DFT results

Ba2OF2 (#72)
functional: DFT (r2SCAN)
cell volume per atom: 23.6 Å3/atom

ErPtSi (Pnma)
functional: DFT (r2SCAN)
stiffness coefficient c44: 93.9 GPa
stiffness coefficient c55: 76.8 GPa
stiffness coefficient c66: 56.2 GPa

Rb2AgMgCl5 (#36)
functional: r2SCAN+rVV10
density-of-states mass of conduction electrons: 0.49 m0
effective density of states in the conduction band at 300 K: 8.5e+18 cm^-3
energy distance from the lowest conduction band to the next: 0.70 eV
valence-band hole effective mass: 4.9 m0
valence band DOS mass: 6.0 m0
NV (300 K): 3.7e+20 cm^-3

SrLaAl4 (#216)
functional: DFT (r2SCAN)
optical absorption per unit volume of a small spherical particle in water between 400 and 700 nm: 15 μm²/μm³
optical absorption per unit volume of a small spherical particle in water between 700 and 1350 nm: 4.5 μm²/μm³

C2H6OS (P21/c)
functional: r2SCAN+rVV10
cell volume per atom: 9.5 Å3/atom
expt.: volume 9.85 Å³/atom (2 K, diffraction)

MgAgZn2 (P4mm)
functional: DFT (r2SCAN)
ε1 at 633 nm: -27
dielectric loss factor ε″ at 633 nm wavelength: 33

K2NiPt3O6 (#166)
functional: r2SCAN+U
shortest Pt–O distance: 2.01 Å
shortest Ni–O distance: 2.08 Å
shortest K–O distance: 2.68 Å

AgMn(PO4)2 (#12)
functional: hybrid DFT (HSE06)
theoretical direct gap Eg^dir: 1.77 eV

ZrRhZn2 (#59)
functional: DFT (r2SCAN)
mean imaginary part of the interband dielectric function from 800 to 2500 nm: 19

Sr2Au2Ga (C2/m)
functional: DFT (r2SCAN)
EFG tensor eigenvalue Vzz for Ga: 5.50 ×10²¹ V/m²
EFG asymmetry parameter η at the Ga site: 0.09
Ga quadrupolar coupling constant CQ (absolute value): 22.7 MHz
highest-frequency Ga NQR line: 11.4 MHz

K7SrGd2B15O30 (#155)
functional: hybrid DFT (HSE06)
theoretical direct gap Eg^dir: 6.10 eV

(NH4)2V(NH3)Cl5 (#62)
functional: r2SCAN+U+rVV10
3p orbital population per Cl atom (occupied states): 5.6
normalized first moment of the occupied Cl 3p projected density of states about the VBM: -2.19 eV

LaScZn17 (#160)
functional: DFT (r2SCAN)
5d orbital population per La atom (occupied states): 3.5
DOS-weighted average of E − EF over occupied La 5d states: -2.19 eV
4f orbital population per La atom (occupied states): 0.2
DOS-weighted average of E − EF over occupied La 4f states: -1.78 eV
3d orbital population per Sc atom (occupied states): 2.3
DOS-weighted average of E − EF over occupied Sc 3d states: -1.51 eV

Sc3Ni7Al2 (R-3m)
functional: DFT (r2SCAN)
modulus of rigidity (G): 76.2 GPa
E-modulus: 196 GPa
lateral contraction ratio ν: 0.29
theoretical density: 6.11 g/cm³
bulk modulus: 152 GPa
Ranganathan–Ostoja-Starzewski anisotropy index: 0.25

Zr4Ru5Al (#123)
functional: DFT (r2SCAN)
mean Bader charge on zirconium atoms: 1.56 e
mean Bader charge on ruthenium atoms: -1.58 e
mean Bader charge on aluminum atoms: 1.63 e

RbKBeBr4 (#11)
functional: r2SCAN+rVV10
E_form: -1.69 eV atom⁻¹